[DFT-LDA] anatase (titanium dioxide), under biaxial strain of +0.8% in the (100) plane: calculated Eg^dir = 2.362 eV [experiment: unstrained TiO2 (anatase, I41/amd): smallest direct gap 3.5 eV]
[GGA-PBE] B3AlN4 (space group P3m1): calculated Eg^dir = 4.926 eV
[PBE+D3(BJ)] HfS2 (hafnium disulfide) (space group No. 205): calculated Eg^dir = 0.670 eV
[LAK] Mg7ZnO8 (space group P2/m): calculated Eg^dir = 4.640 eV
[GW (G0W0@PBE)] I1 Na3 O1 (space group No. 221), under biaxial strain of -1.2% in the (001) plane: calculated Eg^dir = 3.284 eV
[HSE06@PBE] Ge1 N4 Si2 (space group No. 6), under uniaxial strain of +1.5% in the [010] direction: calculated Eg^dir = 5.208 eV
[r²SCAN0] HfZrO4 (space group P-4m2): calculated Eg^dir = 7.138 eV
[mBJ] ordered Sc0.6Al0.4N (space group No. 166), under biaxial strain of +1.6% in the (0001) plane: calculated Eg^dir = 2.516 eV
[DFT-LDA] ordered AlSe0.5S0.5, two-dimensional crystal: calculated Eg^dir = 2.643 eV
[revTPSS] RuSi (space group P213), on the lattice of CoSi: calculated Eg^dir = 0.298 eV
[GLLB-SC] ordered W0.5Mo0.5S2, two-dimensional crystal, under an in-plane biaxial strain of -1.5%: calculated Eg^dir = 2.622 eV
[r²SCAN+rVV10] LuAlO3 (space group C2/m): calculated Eg^dir = 5.172 eV
[GGA-PBEsol] MgZnSi2O6 (space group Cm), -1% uniaxial strain along [010]: calculated Eg^dir = 3.441 eV
[GGA-PBE] Ge2 In1 Sb1 Se5 (space group No. 156): calculated Eg^dir = 0.596 eV
[GW (G0W0@LDA)] ordered In0.5Ga0.5P (space group No. 156), under biaxial strain of -0.8% in the (0001) plane: calculated Eg^dir = 1.115 eV [experiment: unstrained In0.5Ga0.5P (alloy, F-43m): band gap 1.9 eV (298 K, direct, random alloy (disordered Ga/In))]
[PBE0@PBE] Ta2O5 (space group Pmm2), -2% biaxial strain in the (001) plane: calculated Eg^dir = 5.170 eV [experiment: unstrained Ta2O5 (Amm2): band gap 4.0 eV (powder, diffuse reflectance)]